Computed values

We ran PBEsol on CoNi₂ [Pnma] and found that its ρ_ph(300 K) along the most conductive axis is 1.91 μΩ cm, its average phonon-limited current spin polarization is 94 %, its magnitude of the average transport spin polarization (electron–phonon scattering only) is 94 % and its maximum spin polarization of the phonon-limited current over all directions is 96 %.
We ran r2SCAN on Al₄Ga₂NaPt [P4/mmm] and found that its ρ_ph(300 K) along the most conductive axis is 10.17 μΩ cm, its resistivity anisotropy ρ_max/ρ_min is 1.82, its phonon-limited resistivity at 77 K from the Ziman formula (r2SCAN) is 1.59 μΩ cm, its temperature coefficient of resistivity (TCR) due to electron-phonon scattering at 300 K, calculated with r2SCAN is 0.382 % per K, its Drude relaxation time at 300 K (r2SCAN) is 13.2 fs and its intraband plasma energy at the r2SCAN level is 5.55 eV.
We ran r2SCAN on ScCo2Si2 [I4/mmm] and found that its ρ_ph(300 K) along the most conductive axis is 9.02 μΩ cm, its resistivity anisotropy ρ_max/ρ_min is 2.08, its phonon-limited resistivity at 77 K from the Ziman formula (r2SCAN) is 1.38 μΩ cm, its temperature coefficient of resistivity (TCR) due to electron-phonon scattering at 300 K, calculated with r2SCAN is 0.402 % per K, its Drude relaxation time at 300 K (r2SCAN) is 20.6 fs and its intraband plasma energy at the r2SCAN level is 4.15 eV.
When ScSe [P6₃/mmc] is calculated with PBEsol, the ρ_ph(300 K) along the most conductive axis is 44.04 μΩ cm, the resistivity anisotropy ρ_max/ρ_min is 2.01, the phonon-limited electrical resistivity at 77 K from the Ziman formula is 7.15 μΩ cm, the temperature coefficient of the phonon-limited resistivity at 300 K is 0.371 % per K, the Drude relaxation time at 300 K is 14.9 fs and the unscreened plasma energy ħω_p calculated with the PBEsol functional is 2.49 eV.
When SSc₂Se [P-6m2] (spin-orbit: if heavy) is calculated with r2SCAN, the ρ_ph(300 K) along the most conductive axis is 28.48 μΩ cm, the resistivity anisotropy ρ_max/ρ_min is 1.38, the electrical resistivity due to phonon scattering at 77 K in the Ziman approximation, using r2SCAN with any correction for spin-orbit interaction is 4.14 μΩ cm, the d ln ρ_e-ph/dT at T = 300 K (r2SCAN, SOC-corrected where applicable) is 0.380 % per K, the Drude relaxation time at 300 K (r2SCAN, with any spin-orbit correction) is 12.5 fs and the plasma frequency (r2SCAN, with any SOC correction) is 3.34 eV.
We ran r2SCAN on Cu₃Ga₅La₂ [P4mm] and found that its ρ_ph(300 K) along the most conductive axis is 18.50 μΩ cm, its resistivity anisotropy ρ_max/ρ_min is 2.06, its phonon-limited resistivity at 77 K from the Ziman formula (r2SCAN) is 4.20 μΩ cm, its temperature coefficient of resistivity (TCR) due to electron-phonon scattering at 300 K, calculated with r2SCAN is 0.350 % per K, its Drude relaxation time at 300 K (r2SCAN) is 9.5 fs and its intraband plasma energy at the r2SCAN level is 4.79 eV.
When hexagonal B₂V (spin-orbit: if heavy) is calculated with r2SCAN, the ρ_ph(300 K) along the most conductive axis is 6.42 μΩ cm, the resistivity anisotropy ρ_max/ρ_min is 1.43, the electrical resistivity due to phonon scattering at 77 K in the Ziman approximation, using r2SCAN with any correction for spin-orbit interaction is 0.31 μΩ cm, the d ln ρ_e-ph/dT at T = 300 K (r2SCAN, SOC-corrected where applicable) is 0.494 % per K, the Drude relaxation time at 300 K (r2SCAN, with any spin-orbit correction) is 16.0 fs and the plasma frequency (r2SCAN, with any SOC correction) is 6.16 eV.
We ran PBEsol on Co₂Ni [Pnma] and found that its ρ_ph(300 K) along the most conductive axis is 2.10 μΩ cm, its average phonon-limited current spin polarization is 93 %, its magnitude of the average transport spin polarization (electron–phonon scattering only) is 93 % and its maximum spin polarization of the phonon-limited current over all directions is 95 %.
When KAu5 [P6/mmm] is calculated with PBEsol, the ρ_ph(300 K) along the most conductive axis is 6.23 μΩ cm, the resistivity anisotropy ρ_max/ρ_min is 2.02, the phonon-limited electrical resistivity at 77 K from the Ziman formula is 2.11 μΩ cm, the temperature coefficient of the phonon-limited resistivity at 300 K is 0.340 % per K, the Drude relaxation time at 300 K is 17.6 fs and the unscreened plasma energy ħω_p calculated with the PBEsol functional is 5.44 eV.
We ran r2SCAN on Ba₃LaO₄ [C2/m] and found that its ρ_ph(300 K) along the most conductive axis is 30.73 μΩ cm.
When Co₂Fe₅Sn [R-3m] is calculated with PBEsol, the ρ_ph(300 K) along the most conductive axis is 7.58 μΩ cm, the average phonon-limited current spin polarization is 87 %, the magnitude of the average transport spin polarization (electron–phonon scattering only) is 87 % and the maximum spin polarization of the phonon-limited current over all directions is 92 %.
When NZr [P6₃/mmc] is calculated with r2SCAN, the ρ_ph(300 K) along the most conductive axis is 9.24 μΩ cm, the resistivity anisotropy ρ_max/ρ_min is 3.76, the phonon-limited resistivity at 77 K from the Ziman formula (r2SCAN) is 1.31 μΩ cm, the temperature coefficient of resistivity (TCR) due to electron-phonon scattering at 300 K, calculated with r2SCAN is 0.445 % per K, the Drude relaxation time at 300 K (r2SCAN) is 10.3 fs and the intraband plasma energy at the r2SCAN level is 5.12 eV. Measurements on NZr (Fm-3m) find a plasma energy of 7.35 eV (film, 295 K, Drude-Lorentz fit to published optical spectra).
When B₂InMg₂ [P6₃/mmc] (spin-orbit: if heavy) is calculated with r2SCAN, the ρ_ph(300 K) along the most conductive axis is 8.73 μΩ cm, the resistivity anisotropy ρ_max/ρ_min is 5.09, the electrical resistivity due to phonon scattering at 77 K in the Ziman approximation, using r2SCAN with any correction for spin-orbit interaction is 2.12 μΩ cm, the d ln ρ_e-ph/dT at T = 300 K (r2SCAN, SOC-corrected where applicable) is 0.384 % per K, the Drude relaxation time at 300 K (r2SCAN, with any spin-orbit correction) is 11.4 fs and the plasma frequency (r2SCAN, with any SOC correction) is 5.99 eV.
We ran PBEsol on Co₄FeGaMnSi [P4/mmm] and found that its ρ_ph(300 K) along the most conductive axis is 10.15 μΩ cm, its average phonon-limited current spin polarization is 80 %, its magnitude of the average transport spin polarization (electron–phonon scattering only) is 80 % and its maximum spin polarization of the phonon-limited current over all directions is 81 %.
When BaC₇ [Cmmm] (spin-orbit: if heavy) is calculated with r2SCAN, the ρ_ph(300 K) along the most conductive axis is 12.43 μΩ cm, the resistivity anisotropy ρ_max/ρ_min is 4.98, the electrical resistivity due to phonon scattering at 77 K in the Ziman approximation, using r2SCAN with any correction for spin-orbit interaction is 2.92 μΩ cm, the d ln ρ_e-ph/dT at T = 300 K (r2SCAN, SOC-corrected where applicable) is 0.429 % per K, the Drude relaxation time at 300 K (r2SCAN, with any spin-orbit correction) is 11.9 fs and the plasma frequency (r2SCAN, with any SOC correction) is 4.91 eV.
We ran r2SCAN on Cs2LaS2 [R-3m] (spin-orbit: if heavy) and found that its ρ_ph(300 K) along the most conductive axis is 31.76 μΩ cm, its resistivity anisotropy ρ_max/ρ_min is 27.87, its electrical resistivity due to phonon scattering at 77 K in the Ziman approximation, using r2SCAN with any correction for spin-orbit interaction is 8.45 μΩ cm, its d ln ρ_e-ph/dT at T = 300 K (r2SCAN, SOC-corrected where applicable) is 0.355 % per K, its Drude relaxation time at 300 K (r2SCAN, with any spin-orbit correction) is 32.9 fs and its plasma frequency (r2SCAN, with any SOC correction) is 1.78 eV.
We ran PBEsol on Co₂MnNb [Fm-3m] and found that its ρ_ph(300 K) along the most conductive axis is 15.73 μΩ cm, its average phonon-limited current spin polarization is -28 %, its magnitude of the average transport spin polarization (electron–phonon scattering only) is 28 % and its maximum spin polarization of the phonon-limited current over all directions is 28 %.
When Cu₃Gd₂Mn₂Ni₅ [P2/m] is calculated with PBEsol, the ρ_ph(300 K) along the most conductive axis is 16.27 μΩ cm, the average phonon-limited current spin polarization is -54 %, the magnitude of the average transport spin polarization (electron–phonon scattering only) is 54 % and the maximum spin polarization of the phonon-limited current over all directions is 60 %.
We ran PBEsol on B2 CoFe and found that its ρ_ph(300 K) along the most conductive axis is 2.44 μΩ cm, its average phonon-limited current spin polarization is 94 %, its magnitude of the average transport spin polarization (electron–phonon scattering only) is 94 % and its maximum spin polarization of the phonon-limited current over all directions is 94 %.
When MgZrFe4 [F-43m] is calculated with PBEsol, the ρ_ph(300 K) along the most conductive axis is 22.03 μΩ cm, the average phonon-limited current spin polarization is -24 %, the magnitude of the average transport spin polarization (electron–phonon scattering only) is 24 % and the maximum spin polarization of the phonon-limited current over all directions is 24 %.
We ran r2SCAN on CuPtSb₂Sr₂ [P-6m2] and found that its ρ_ph(300 K) along the most conductive axis is 21.75 μΩ cm, its resistivity anisotropy ρ_max/ρ_min is 56.56, its phonon-limited resistivity at 77 K from the Ziman formula (r2SCAN) is 7.00 μΩ cm, its temperature coefficient of resistivity (TCR) due to electron-phonon scattering at 300 K, calculated with r2SCAN is 0.343 % per K, its Drude relaxation time at 300 K (r2SCAN) is 12.2 fs and its intraband plasma energy at the r2SCAN level is 3.52 eV.
When CsK8Br [R3m] is calculated with PBEsol, the ρ_ph(300 K) along the most conductive axis is 7.68 μΩ cm, the resistivity anisotropy ρ_max/ρ_min is 14.57, the phonon-limited electrical resistivity at 77 K from the Ziman formula is 2.63 μΩ cm, the temperature coefficient of the phonon-limited resistivity at 300 K is 0.337 % per K, the Drude relaxation time at 300 K is 41.8 fs and the unscreened plasma energy ħω_p calculated with the PBEsol functional is 3.24 eV.
When Ni₈Pt [Immm] is calculated with PBEsol, the ρ_ph(300 K) along the most conductive axis is 2.73 μΩ cm, the average phonon-limited current spin polarization is 75 %, the magnitude of the average transport spin polarization (electron–phonon scattering only) is 75 % and the maximum spin polarization of the phonon-limited current over all directions is 77 %.
We ran PBEsol on CoFe₆Ti [I4/mmm] and found that its ρ_ph(300 K) along the most conductive axis is 10.39 μΩ cm, its average phonon-limited current spin polarization is 6 %, its magnitude of the average transport spin polarization (electron–phonon scattering only) is 6 % and its maximum spin polarization of the phonon-limited current over all directions is 15 %.
We ran PBEsol on Ca₂N [R-3m] and found that its ρ_ph(300 K) along the most conductive axis is 7.61 μΩ cm, its resistivity anisotropy ρ_max/ρ_min is 15.94, its phonon-limited electrical resistivity at 77 K from the Ziman formula is 1.01 μΩ cm, its temperature coefficient of the phonon-limited resistivity at 300 K is 0.409 % per K, its Drude relaxation time at 300 K is 61.2 fs and its unscreened plasma energy ħω_p calculated with the PBEsol functional is 2.69 eV. In experiments on it, the plasma energy is 2.78 eV (Drude-Lorentz fit to reflectivity).
We ran PBEsol on Fe₂NiPd [P4/mmm] and found that its ρ_ph(300 K) along the most conductive axis is 2.66 μΩ cm, its average phonon-limited current spin polarization is 87 %, its magnitude of the average transport spin polarization (electron–phonon scattering only) is 87 % and its maximum spin polarization of the phonon-limited current over all directions is 88 %.
When AsSc₄Se₃ [I4/mmm] is calculated with PBEsol, the ρ_ph(300 K) along the most conductive axis is 21.87 μΩ cm, the resistivity anisotropy ρ_max/ρ_min is 2.15, the phonon-limited electrical resistivity at 77 K from the Ziman formula is 3.89 μΩ cm, the temperature coefficient of the phonon-limited resistivity at 300 K is 0.365 % per K, the Drude relaxation time at 300 K is 8.2 fs and the unscreened plasma energy ħω_p calculated with the PBEsol functional is 4.75 eV.
We ran r2SCAN on Na2NiBeGa4As3 [R3m] (spin-orbit: if heavy) and found that its ρ_ph(300 K) along the most conductive axis is 18.83 μΩ cm, its resistivity anisotropy ρ_max/ρ_min is 640.85, its electrical resistivity due to phonon scattering at 77 K in the Ziman approximation, using r2SCAN with any correction for spin-orbit interaction is 4.38 μΩ cm, its d ln ρ_e-ph/dT at T = 300 K (r2SCAN, SOC-corrected where applicable) is 0.364 % per K, its Drude relaxation time at 300 K (r2SCAN, with any spin-orbit correction) is 19.7 fs and its plasma frequency (r2SCAN, with any SOC correction) is 2.97 eV.
When orthorhombic GeNi [Pnma] is calculated with PBEsol, the ρ_ph(300 K) along the most conductive axis is 9.07 μΩ cm, the resistivity anisotropy ρ_max/ρ_min is 1.23, the phonon-limited electrical resistivity at 77 K from the Ziman formula is 1.50 μΩ cm, the temperature coefficient of the phonon-limited resistivity at 300 K is 0.366 % per K, the Drude relaxation time at 300 K is 18.9 fs and the unscreened plasma energy ħω_p calculated with the PBEsol functional is 5.02 eV.
We ran r2SCAN on Mg5ZrAg4In2 [P4/mmm] (spin-orbit: if heavy) and found that its ρ_ph(300 K) along the most conductive axis is 10.64 μΩ cm, its resistivity anisotropy ρ_max/ρ_min is 2.19, its electrical resistivity due to phonon scattering at 77 K in the Ziman approximation, using r2SCAN with any correction for spin-orbit interaction is 2.48 μΩ cm, its d ln ρ_e-ph/dT at T = 300 K (r2SCAN, SOC-corrected where applicable) is 0.352 % per K, its Drude relaxation time at 300 K (r2SCAN, with any spin-orbit correction) is 14.7 fs and its plasma frequency (r2SCAN, with any SOC correction) is 5.07 eV.
We ran PBEsol on ScMnPd2 [P4/mmm] and found that its ρ_ph(300 K) along the most conductive axis is 7.39 μΩ cm, its magnitude of the average transport spin polarization (electron–phonon scattering only) is 0.00 % and its maximum spin polarization of the phonon-limited current over all directions is 0.00 %.
When HfMnCo4 [F-43m] is calculated with PBEsol, the ρ_ph(300 K) along the most conductive axis is 27.53 μΩ cm, the average phonon-limited current spin polarization is 65 %, the magnitude of the average transport spin polarization (electron–phonon scattering only) is 65 % and the maximum spin polarization of the phonon-limited current over all directions is 65 %.